{"formula": "ordered PtSSe0.5Te0.5", "sg": "Cm, No. 8", "case": "-1% uniaxial strain parallel to [100]", "xc": "DFT (LDA)", "DOS within ~0.2 eV of E_F [states/eV per atom]": 0.235, "strain energy [meV atom⁻¹]": 0.686}
{"formula": "ordered Cs0.5Rb0.5Br", "sg": "P4/mmm, No. 123", "xc": "AM05", "E_f [eV atom⁻¹]": -1.8}
{"formula": "GaAlO3", "sg": "R-3, No. 148", "xc": "DFT (PBEsol)", "E_f [eV atom⁻¹]": -2.5}
{"formula": "NiPdRh4S8", "sg": "F-43m", "xc": "MACE-MPA-0 (machine-learned potential)", "mean atomic volume [Å³ per atom]": 17}
{"formula": "ordered Sc0.5Al0.5N", "sg": "P3m1, No. 156", "case": "(0001) plane strained biaxially by +1.5%", "xc": "hybrid DFT (HSE06)", "theoretical VBM–CBM gap [eV]": 4.3}
{"formula": "Ti3Cu2Al2", "sg": "I4mm, No. 107", "xc": "DFT (r2SCAN)", "E_f [eV atom⁻¹]": -0.3}
{"formula": "La2LuAlO6", "sg": "C2/m", "case": "+0.8% uniaxial strain along [001]", "xc": "DFT (LDA)", "mean atomic volume [Å³ per atom]": 12}
{"formula": "SiPBr", "sg": "Ima2, No. 46", "xc": "PET-MAD-S 1.6+D3(BJ) (machine-learned potential)", "remark": "doubtful: it relaxed to a cell whose proportions differ from the given one's by over 8%", "E_f [eV atom⁻¹]": -0.1}
{"formula": "PbSnBi2", "sg": "R3m, No. 160", "xc": "DFT (PBE)", "DOS within ~0.2 eV of E_F [states/eV per atom]": 0.521, "⟨v_F⟩ [10⁵ m/s]": 10.19}
{"formula": "WTe2", "case": "sheet", "xc": "DFT (PBEsol)", "in-plane ⟨Y_2D⟩ [N/m]": 90.94}
{"formula": "ScYAl2N4", "sg": "Pm, No. 6", "xc": "PET-OMat-S (machine-learned potential)", "Hill-averaged shear modulus G_H [GPa]": 50.77, "Hill Young's modulus E_H [GPa]": 136.0, "ν (Hill average)": 0.340, "longitudinal wave velocity of the polycrystalline aggregate [km/s]": 7.469, "aggregate shear-wave velocity V_S [km/s]": 3.680, "elastic-constant Debye temperature T_D [K]": 516.6}
{"formula": "NbMoNi4Al2", "sg": "P4/mmm, No. 123", "xc": "LAK", "DOS within ~0.2 eV of E_F [states/eV per atom]": 0.505}
{"formula": "In2Al4N3Sb3", "sg": "P3m1, No. 156", "case": "at 6 GPa", "xc": "DFT (LDA)", "theoretical VBM–CBM gap [eV]": 0.0}
{"formula": "RuCoPtNi", "sg": "Pmmm, No. 47", "xc": "DFT (PBEsol)", "net magnetic moment μ [Bohr magnetons per atom]": 0.6}
{"formula": "ThBiTe", "sg": "P4/nmm, No. 129", "xc": "AM05", "theoretical VBM–CBM gap [eV]": 0.0}
{"formula": "Zn2ScAl3O8", "sg": "R-3m", "xc": "DFT (PBEsol)", "mean atomic volume [Å³ per atom]": 10}
{"formula": "CaNi4PbSi2", "sg": "P-6m2, No. 187", "xc": "DFT (PBEsol)", "mean atomic volume [Å³ per atom]": 15}
{"formula": "Ba2LaTaO6", "sg": "C2/m, No. 12", "xc": "DFT (PBEsol)", "bulk modulus [GPa]": 132}
{"formula": "HfZrTiN3", "sg": "Imm2, No. 44", "xc": "DFT (PBE)", "DOS within ~0.2 eV of E_F [states/eV per atom]": 0.378}
{"formula": "WSiC2", "sg": "Cm", "case": "+1% uniaxial strain along [100], other dimensions held", "xc": "DFT (r2SCAN)", "remark": "doubtful: the average over energy may be far from the value at the Fermi level itself, and can even change the other way", "DOS within ~0.4 eV of E_F [states/eV per atom]": 0.320}
{"formula": "MnZn3Cr8O16", "sg": "C222", "xc": "PBE+U", "largest local spin magnetic moment μ_spin [Bohr magnetons]": 4.570}
{"formula": "In5Sn", "sg": "R32, No. 155", "case": "(0001) plane strained biaxially by +2%", "xc": "PBE+SOC", "remark": "doubtful: the k-mesh, or the interpolation on it, may be too coarse", "DOS within ~0.2 eV of E_F [states/eV per atom]": 0.519}
{"formula": "Co22CdB6", "sg": "Fm-3m", "xc": "DFT (PBE)", "unit-cell edge length a [Å]": 10.50}
{"formula": "SiO2 (silica)", "sg": "P6322, No. 182", "xc": "SCAN", "theoretical lowest direct bandgap [eV]": 6.168, "expt.": "SiO2 (P42/mnm): optical gap = 8.75 eV (single crystal, 290 K, optical absorption threshold)"}